Computed values

The (01-15) surface of Ba3H2Si2O6 (R-3m) was studied in DD-RSH-CAM, as a correction to r2SCAN+rVV10, where its E_vac − E_VBM (DD-RSH-CAM) equals 7.53 eV and its DD-RSH-CAM electron affinity equals -0.11 eV.

Ag₇ZnGa₇ReTe₄S₁₂ (P1, No. 1) was studied in DFT (r2SCAN), where its maximum magnetic moment on an individual atom equals 0.33 Bohr magnetons, its saturation magnetic polarisation J_s equals 0.00 T and its magnetic energy difference ΔE = E_other − E_FM (lowest-energy other order) equals -306 meV per magnetic atom.

Within the study of a defect (r2SCAN, against HSE06's band edges), Auᵢ in ordered In₁.₅Ga₀.₅O₃ (R-3, No. 148) is found to have a defect formation energy E_f (E_F at midgap, most favorable chemical potentials) of 3.39 eV and a formation energy of interstitial Au at mid-gap, referenced to elemental Au of 3.39 eV.

Within HSEsol, MoO₃ (Pbcn, No. 60) is found to have a volume per atom of 13.4 Å^3/atom. Measurements on MoO3 (Pnma) find a volume of 12.69 Å³/atom (diffraction).

Within r2SCAN+U, CaBi₂O₄ (R-3m, No. 166) is found to have a magnetization M of 0.00 μ_B/atom.

Sc₃PtIn₂ (P-3m1, No. 164) was studied in DFT (r2SCAN), where its bulk modulus K equals 94 GPa.

LaIr₅ (Imma, No. 74) was studied in DFT (r2SCAN), where its formation energy per atom equals -0.39 eV/atom.

Within r2SCAN+rVV10, the (0001) surface of Nb4SeS7 (P-3m1) is found to have a work function of 6.05 eV.

Neutral V_O in CdSc₄Hf(AsO₄)₆ (Cm, No. 8) (O-rich) was studied in DFT (r2SCAN), where its E_f equals 1.79 eV.

Within DFT (r2SCAN), ZrCoGe (Pnma, No. 62) is found to have a formation energy per atom of -0.68 eV/atom.

LiPr₂Ni₂ (Immm, No. 71) was studied in DFT (r2SCAN), where its G equals 13 GPa and its Young's modulus equals 37 GPa.

Within r2SCANh, Sr₃WO₆ (R-3, No. 148) is found to have a high-frequency dielectric constant of 3.48, a lowest optical phonon frequency at Γ of 85 1/cm and a maximum zone-center phonon frequency with LO-TO splitting of 802 1/cm.

Mo₄GaB₄ (P-4m2, No. 115) was studied in DFT (r2SCAN), where its crystallographic density D_x equals 8.55 g/cm^3, its formation energy with respect to competing phases equals 24 meV/atom, its cohesive energy (E_coh) equals 6.02 eV/atom and its DOS at E_F equals 0.30 per eV per atom.

Within DFT (r2SCAN), CaFeCoSi₂ (I-4m2, No. 119) is found to have a G of 74 GPa and a Young's modulus of 179 GPa.

Within hybrid DFT (HSE06), BaCaGa4O8 (Imm2) is found to have a calculated direct gap E_g^dir of 4.89 eV.

Within DFT (r2SCAN), LiBaH₃ (Pm-3m, No. 221) is found to have a crystallographic density D_x of 3.83 g/cm^3, a formation energy with respect to competing phases of -58 meV/atom and a cohesive energy (E_coh) of 2.75 eV/atom. In the lab, LiBaH3 (Pm-3m) shows a density of 3.756 g/cm³ (perovskite, X-ray powder diffraction).